Simulation summary

Compound & Symmetry & System & Method & Remark & Calculated band gap [eV] & experiment \\
\hline
Ti3Nb2Cu5 & P3m1 & at 10 GPa & DFT-PBEsol & - & 0.00 & - \\
TaNbRu5Ir & Pmm2 & - & PW91 & - & 0.00 & - \\
TaNbO$_{5}$ & P2/m & +1.5% shear, axes [001] and [010] & HSE06@PBE & doubtful: the cells may differ in a second way, such as a distortion that only some of them made, so their differences needn't come from the stated change & 3.84 & - \\
Li$_{3}$AgO$_{3}$ & P4$_{2}$/mnm & - & DFT-PBE & doubtful & 1.28 & - \\
CoVSe$_{4}$ & Cmmm & under 5 GPa pressure & DFT-PBE & - & 0.00 & - \\
SnWO$_{5}$ & Pmc2$_{1}$ & ε = +2% along [001], all other strain components zero & HSE06@PBE & - & 3.36 & - \\
ordered Si$_{2.5}$Sn$_{0.5}$C$_{2}$ & R3m & - & DFT-PBEsol & - & 0.00 & - \\
ordered Zr$_{0.75}$Ti$_{0.25}$N & R$\bar{3}$m & (0001) plane strained biaxially by -1% & DFT-PBEsol & - & 0.00 & - \\
HfSSe & P3m1 & +1% biaxial strain in the (0001) plane & B3PW91 & - & 1.94 & - \\
monoclinic AlNbO$_{4}$ & - & +1% strain applied along the [100] axis & DFT-r2SCAN & - & 4.07 & - \\
ordered WSe$_{1.5}$Te$_{0.5}$ & P3m1 & - & DFT (LDA) & - & 0.79 & - \\
pyrite-type PdSe$_{2}$ & - & ε$_{biax}$ = +1.5% in the (110) plane, all other strains zero & TPSS & - & 0.00 & unstrained PdSe2 (layered pentagonal, Pbca): band gap = 0.5 eV (optical transmission and reflection) \\
BN & P-6m2 & - & GFN1-xTB (tight binding) & - & 3.97 & optical gap = 6.04 eV (deep-UV cryogenic micro-photoluminescence of the exciton) \\
cubic perovskite PbSnO3 & Pm-3m & - & r²SCANh & - & 2.97 & PbSnO3 (Fd-3m): band gap = 2.8 eV (powder, UV-vis diffuse reflectance) \\
kappa-Co3AlC & Pm-3m & - & rev-vdW-DF2 & - & 0.00 & - \\
cubic SrF$_{2}$ & Fm$\bar{3}$m & - & r²SCAN+D3(BJ)-ATM & - & 7.64 & - \\
ZnBiS & Pnma & - & HSEsol & - & 0.00 & - \\
tetragonal PbTiO3 & P4mm & - & DFT-r2SCAN & - & 2.30 & - \\
CaSO$_{4}$ & F$\bar{4}$3m & -0.5% strain applied along the [001] axis & HSE06@PBE & - & 6.68 & - \\
ordered Zr$_{0.25}$Ti$_{0.75}$O$_{2}$ & C222 & (010) plane strained biaxially by +1.5% & DFT-HSE06 & - & 3.54 & - \\
CdSn$_{3}$S$_{4}$ & R$\bar{3}$m & -1.5% strain applied along the [0001] axis & DFT-PBE & doubtful: the gap is so narrow that the bands may be crossed or inverted & 0.05 & - \\
Hf$_{8}$C$_{3}$N$_{3}$ & C2/m & - & LDA (VWN) & - & 0.00 & - \\
Li$_{3}$Ag & Fm$\bar{3}$m & (001) plane strained biaxially by +2.4% & DFT-r2SCAN & - & 0.00 & - \\
BaGdSi4 & Immm & +2% biaxial strain in the (010) plane & DFT-PBEsol & - & 0.00 & - \\
hcp Zn & P6$_{3}$/mmc & -1% strain applied along the [0001] axis & DFT-PBE & - & 0.00 & unstrained Zn (P63/mmc): band gap = 0 eV (a metal, no gap) \\
full-Heusler LiPd$_{2}$Ge & - & - & DFT-PBE & - & 0.00 & band gap = 0 eV (a metal, no gap) \\
Rh$_{2}$CdSn & Fm$\bar{3}$m & - & AM05 & - & 0.00 & - \\
anatase HfO$_{2}$ & I4$_{1}$/amd & (001) plane strained biaxially by +1% & GW (G0W0 from PBEsol) & - & 6.32 & unstrained HfO2 (phase not stated): band gap = 5.78 eV \\
Zn3GeO4 & Cm & - & DFT-HSE06 & - & 1.14 & - \\
Ga$_{2}$AlSb$_{3}$ & Imm2 & - & rSCAN & - & 0.59 & - \\
ordered Si$_{0.5}$Ge$_{0.5}$ & P3m1 & - & GW (G0W0 from PBE) & - & 0.70 & Si0.5Ge0.5 (alloy, amorphous): optical gap = 1.43 eV (film, hydrogenated a-Si,Ge:H, about 50 at.% Ge, magnetron sputtered, Tauc plot) \\
ordered AlP$_{0.5}$Sb$_{0.5}$ & R3m & +2.4% shear, axes [1$\bar{1}$00] and [11$\bar{2}$0] & HSE06@PBE & - & 0.85 & - \\